Computed values

Sn7V10Zn (space group P-31m) / DFT (PBE) / largest spin moment on one atom 1.010 μB
C5Si (space group P3m1) / optB88-vdW / volume 7.3 Å³/atom
rhombohedral Bi2Se3 (space group R-3m), at 3 GPa / PBE+D3 / volume 27.5 Å³/atom [expt.: Bi2Se3 (R-3m) at ambient pressure: volume = 28.38 Å³/atom (diffraction)]
CsF7Fe2Rb2 (space group I4/mmm) / PBE+U / theoretical gap between filled and empty bands at the mesh's k-points, which can be wider than the band gap (0 if under 0.1 eV) 3.71 eV
AlAs (space group F-43m), on the lattice of AlP / r2SCAN meta-GGA / theoretical smallest direct gap 3.572 eV [expt.: unstrained AlAs (zinc blende, F-43m): smallest direct gap = 2.9 eV (photoresponse of surface barrier contact)]
C7GeSi8 (space group Pm), +2.25% uniaxial strain along [001] / PET-OMat-S (machine-learned potential) / energy relative to the unstrained cell 5.588 meV/atom / uniaxial stress, positive in tension 6.782 GPa
O6Pb2SbSc (space group Imm2), -1.6% biaxial strain in the (100) plane / DFT-LDA / hole mass (harmonic mean over directions) 0.602 m_e / energy relative to the unstrained cell 5.428 meV/atom / mean in-plane stress, positive in tension -4.247 GPa
N2OSiTi (space group Cm) / DFT (PBE) / density 2.988 g/cm³ / mean distance to the nearest neighbour 1.731 Å / lattice constant a 5.368 Å / lattice constant b 9.615 Å / lattice constant c 5.240 Å / β of the conventional cell 99.62 °
Li2Nb2O7Pb (space group I4/mmm) / DFT (PBE) / volume 12.2 Å³/atom
Al2NiPt (space group P4/mmm), +3.38% shear strain between [010] and [001] / DFT (PBEsol) / density of states within about 0.2 eV of the Fermi level 0.380 states/eV per atom / mean Fermi velocity 7.563 10⁵ m/s / energy relative to the unstrained cell 4.920 meV/atom / shear stress 3.600 GPa
MgHfO3 (space group R3c) / DFT (PBE) / volume 11.6 Å³/atom
Ti8CN3 (space group P2/m), +3% uniaxial strain along [010] / DFT (PBEsol) / volume 12.4 Å³/atom
O8Sn3Ti (space group Immm), -1.5% uniaxial strain along [100] / DFT (PBE) / volume 12.1 Å³/atom
Co3Ni3Sn4S4 (space group Cm), +0.8% biaxial strain in the (001) plane / PET-OMat-S (machine-learned potential) / energy relative to the unstrained cell 0.898 meV/atom / mean in-plane stress, positive in tension 1.094 GPa
baddeleyite (O2Zr), +3% biaxial strain in the (001) plane, other dimensions held / rigid-ion Morse (force field) / energy relative to the unstrained cell 40.58 meV/atom / mean in-plane stress, positive in tension 17.15 GPa
Cl6CuRb2Zn (space group P-3m1) / DFT (PBEsol) / magnetic moment 0.10 μB/atom
rock-salt SnP (space group Fm-3m) / DFT (PBEsol) / density 5.915 g/cm³ / mean distance to the nearest neighbour 2.759 Å / lattice constant a 5.519 Å / mean distance from the P site to its 6 nearest neighbours 2.759 Å [expt.: density = 5.86 g/cm³ (NaCl type, high-pressure phase quenched to ambient, powder X-ray diffraction), a = 5.536 Å (NaCl type, high-pressure phase quenched to ambient, powder X-ray diffraction)]
AgF3K2 (space group P-3m1) / DFT (PBEsol) / formation energy -2.08 eV/atom
HfN4TaZr2 (space group P4mm) / MACE-MPA-0 (machine-learned potential) (remark: without LO-TO splitting) / highest zone-center phonon 522 cm-1
BeCl2 (space group Ibam), on the lattice of BeBr2 / MACE-MPA-0+D3(BJ) (machine-learned potential) (remark: without LO-TO splitting) / highest zone-center phonon 678 cm-1
ClO3Rb (space group R3m), +0.8% uniaxial strain along [1-100] / r2SCAN meta-GGA / theoretical smallest direct gap 5.829 eV
O6ReW (space group P4/mmm) / DFT (PBEsol) / volume 13.6 Å³/atom
BrClNa2O6 (space group Cm) / PBE0@PBE (remark: doubtful: differences from other cells or methods may come from unequal k-meshes, smearings or other settings) / theoretical band gap 5.99 eV
CHfNV (space group R3m) / MACE-MPA-0 (machine-learned potential) / lowest optical phonon at the zone centre (negative if imaginary) 105.5 cm⁻¹
YAlSi2O7 (space group C2) / r2SCAN meta-GGA (remark: doubtful) / hole mass (harmonic mean over directions) 2.551 m_e
CNNbTa (space group Cm), -1.2% uniaxial strain along [100] / DFT (PBE) / longest distance from Nb to its first shell of neighbours 2.276 Å / mean transverse strain 0.344 %
AgCl (space group P6_3mc) / r2SCAN meta-GGA / theoretical smallest direct gap 1.542 eV [expt.: AgCl (Fm-3m): smallest direct gap = 5.15 eV (single crystal, direct transition at zone centre)]
LuO3Sc (space group R3m), +1.5% uniaxial strain along [0001] / rev-vdW-DF2 / volume 13.3 Å³/atom
CdSSeZn (space group P3m1) / PET-OMAD-S (machine-learned potential) / volume 23.5 Å³/atom
Mo4SeS7 (space group Cm), +2.25% biaxial strain in the (001) plane / MACE-MPA-0+D3(BJ) (machine-learned potential) (remark: doubtful: this method may have relaxed the cell to another structure than the given one) / volume 18.1 Å³/atom
AsFTl4 (space group R-3m), +3% uniaxial strain along [11-20], other dimensions held / SevenNet-0 (machine-learned potential) / energy relative to the unstrained cell 2.085 meV/atom / uniaxial stress, positive in tension 0.750 GPa
In2Tl (space group P6/mmm) / PBE+SOC (remark: doubtful) / density of states within about 0.2 eV of the Fermi level 0.509 states/eV per atom / mean Fermi velocity 9.541 10⁵ m/s